{"compound": "Ga3AlN4", "space_group": "P-43m", "system": "-1% uniaxial strain along [111]", "method": "SevenNet-0+D3(BJ) (machine-learned potential)", "atomic volume [A^3/atom]": 11}
{"compound": "orthorhombic HfTa2NbO8", "space_group": "Imm2, No. 44", "system": "+1.6% biaxial strain in the (100) plane", "method": "DFT-PBE", "atomic volume [A^3/atom]": 12}
{"compound": "CsCl-type cobalt monoaluminide", "method": "SCAN", "atomic volume [A^3/atom]": 11}
{"compound": "rhombohedral MgZnGe2O6", "space_group": "R3, No. 146", "method": "SevenNet-0 (machine-learned potential)", "atomic volume [A^3/atom]": 10}
{"compound": "Ni2InAs", "space_group": "Pmn21", "method": "PET-OMat-S (machine-learned potential)", "atomic volume [A^3/atom]": 15}
{"compound": "rhombohedral LaCeH6", "space_group": "R-3m, No. 166", "system": "+1.5% biaxial strain in the (11-20) plane", "method": "DFT-PBE", "atomic volume [A^3/atom]": 11}
{"compound": "tetragonal Ba2Cd2BiAsF2", "space_group": "P4mm, No. 99", "system": "+1% biaxial strain in the (001) plane", "method": "DFT-PBE", "atomic volume [A^3/atom]": 26}
{"compound": "Al2NP", "space_group": "P3m1", "method": "DFT-PBE", "atomic volume [A^3/atom]": 15}
{"compound": "rhombohedral Zn2NCl", "space_group": "R3m, No. 160", "system": "-2% biaxial strain in the (0001) plane", "method": "PBE+D3(BJ)", "atomic volume [A^3/atom]": 16}
{"compound": "4H-germanium", "space_group": "P6_3/mmc, No. 194", "system": "-3% biaxial strain in the (0001) plane", "lab value": "unstrained Ge (Fd-3m): volume 22.64 Å³/atom (298 K, diffraction)", "method": "PET-OMAD-S (machine-learned potential)", "atomic volume [A^3/atom]": 22}
{"compound": "hexagonal Fe3Ge2", "space_group": "P-6m2, No. 187", "method": "PET-OMat-S (machine-learned potential)", "atomic volume [A^3/atom]": 14}
{"compound": "FeGa2Te4", "space_group": "P-42m", "system": "+2% biaxial strain in the (001) plane", "method": "DFT-PBEsol", "remark": "not the ground state", "atomic volume [A^3/atom]": 30}
{"compound": "trigonal Ga4Al2N3P3", "space_group": "P3m1, No. 156", "system": "at 6 GPa", "method": "DFT (LDA)", "atomic volume [A^3/atom]": 14}
{"compound": "tetragonal ordered Mg0.5Zn0.5O", "space_group": "P4mm, No. 99", "system": "+0.75% uniaxial strain along [001]", "method": "DFT-PBEsol", "atomic volume [A^3/atom]": 10}
{"compound": "orthorhombic Sr2HfTiO6", "space_group": "Amm2, No. 38", "system": "+0.75% biaxial strain in the (001) plane", "method": "MACE-MPA-0 (machine-learned potential)", "atomic volume [A^3/atom]": 14}
{"compound": "monoclinic RbFePBr", "space_group": "Cc, No. 9", "system": "+3% uniaxial strain along [001]", "method": "DFT-PBE", "remark": "doubtful", "atomic volume [A^3/atom]": 30}
{"compound": "ilmenite-type zinc metatitanate", "space_group": "R-3, No. 148", "method": "DFT-PBE", "atomic volume [A^3/atom]": 11}
{"compound": "monoclinic GaAlNSb", "space_group": "Pm, No. 6", "method": "PET-OMat-S (machine-learned potential)", "atomic volume [A^3/atom]": 19}
{"compound": "orthorhombic tungstia (WO3)", "space_group": "Cmcm, No. 63", "system": "+1.6% biaxial strain in the (010) plane", "lab value": "unstrained WO3 (P21/c): volume 13.22 Å³/atom (diffraction)", "method": "DFT-PBE", "atomic volume [A^3/atom]": 15}
{"compound": "NiSi2", "space_group": "Fm-3m", "system": "at 8 GPa", "lab value": "NiSi2 (Fm-3m) at ambient pressure: volume 13.17 Å³/atom (diffraction)", "method": "DFT-r2SCAN", "atomic volume [A^3/atom]": 12}
{"compound": "orthorhombic Ca3PSb", "space_group": "Pmm2, No. 25", "method": "SevenNet-l3i5 (machine-learned potential)", "atomic volume [A^3/atom]": 35}
{"compound": "trigonal ordered AlAs0.5Sb0.5", "space_group": "P3m1, No. 156", "method": "PBE+D3", "atomic volume [A^3/atom]": 27}
{"compound": "delta′-niobium(III) nitride", "space_group": "P6_3/mmc, No. 194", "lab value": "volume 10.55 Å³/atom (diffraction)", "method": "DFT-PBEsol", "atomic volume [A^3/atom]": 11}
{"compound": "rhombohedral ordered Ge2.5Si0.5N4", "space_group": "R-3m, No. 166", "system": "+1% biaxial strain in the (10-10) plane", "method": "MACE-MPA-0 (machine-learned potential)", "atomic volume [A^3/atom]": 10}